ReF₄ (C2/m)
functional: r2SCAN
calculated Eg^dir: 1.74 eV

LiGaH₄ (Cmcm)
functional: r2SCAN
calculated Eg^dir: 4.99 eV

Lu₃GaO₆ (P2₁/c)
functional: HSE06
cell volume per atom: 12.0 Å³ per atom

cubic perovskite SrCoO₃
functional: r²SCAN+U
magnetic moment per atom: 0.58 μB per atom
observed: saturation moment per atom 0.5 μB (cubic perovskite)

Co₃Mn₃W₂O₁₂ (P1)
functional: r²SCAN+U
formation energy: -1.89 eV/atom

FeCo6Ga (P-6m2)
functional: r2SCAN
calculated VBM–CBM gap: 0.00 eV

Ba₃FeTe₂I₄ (P4₂/m)
functional: r²SCAN+rVV10
site magnetic moment (max.): 3.33 μB
μ0M: 0.00 T
energy gain of the FM state over the most stable alternative spin configuration: -1 meV per magnetic atom

NiRhZnAl (R3m)
functional: r2SCAN
magnetic moment per atom: 0.04 μB per atom

GeV₂O₆ (Pnnm)
functional: r2SCAN
density ρ: 5.18 g cm⁻³
cohesive energy: 5.71 eV/atom

C₅H₇S₂Cl (P2₁/m)
functional: r²SCAN+D4
calculated VBM–CBM gap: 2.51 eV

Zn₂HfSe₄ (Cccm)
functional: r²SCAN+rVV10
cell volume per atom: 21.1 Å³ per atom

Ti2ClF7 (Cm)
functional: r²SCAN+rVV10
G: 19.1 GPa
Young's modulus E: 46.5 GPa

WTe₂Cl₄ (Cm)
functional: r²SCAN+D4
formation energy: -0.70 eV/atom

FeTiTaO₆ (P4₂nm)
functional: PBE
site magnetic moment (max.): 3.76 μB
μ0M: 0.00 T
energy gain of the FM state over the most stable alternative spin configuration: -9 meV per magnetic atom

Rb₂BiAuO₄ (P1̄)
functional: r2SCAN
density ρ: 6.07 g cm⁻³
decomposition energy ΔEd (compound minus competing phases): 13 meV/atom
cohesive energy: 3.48 eV/atom

Ba₂LuBiO₆ (R3̄)
functional: r²SCANh
calculated Eg^dir: 3.50 eV
density ρ: 8.15 g cm⁻³
decomposition energy ΔEd (compound minus competing phases): -106 meV/atom

Cs2Hg3Se4 (Ibam)
functional: HSE06
calculated VBM–CBM gap: 2.27 eV
observed: band gap 2.6 eV

WOBr₄ (I4), gap: HSE06
functional: the Bethe-Salpeter equation (on r²SCAN's bands)
Bethe-Salpeter binding energy Eb of the first singlet exciton: 0.332 eV
splitting between the lowest singlet and the lowest bright exciton: 0.000 meV
total oscillator strength of the lowest bright exciton: 1.91 per nm³
oscillator strength of the first bright exciton along its strongest polarization direction: 2.9 per nm³
exciton singlet–triplet splitting: 611.0 meV

La(OH)Se·2H₂O (Amm2)
functional: r²SCAN+rVV10
density ρ: 3.72 g cm⁻³
decomposition energy ΔEd (compound minus competing phases): 28 meV/atom
cohesive energy: 4.22 eV/atom

Cs₂ZnCo₂Te₄ (P4₂/nnm)
functional: r²SCAN+rVV10
formation energy: -0.59 eV/atom

HeCs₂SiF₆ (Fm3̄m)
functional: r2SCAN
electronic part of the relative permittivity at the r²SCAN level: 1.98

Fr₂TeAt₆ (Fm3̄m)
functional: HSE06
calculated VBM–CBM gap: 1.16 eV

RbCdZnSb₂ (Cmme)
functional: r²SCAN+rVV10
calculated VBM–CBM gap: 0.00 eV

Rb2KYF6 (P21/c)
functional: r2SCAN
formation energy: -3.58 eV/atom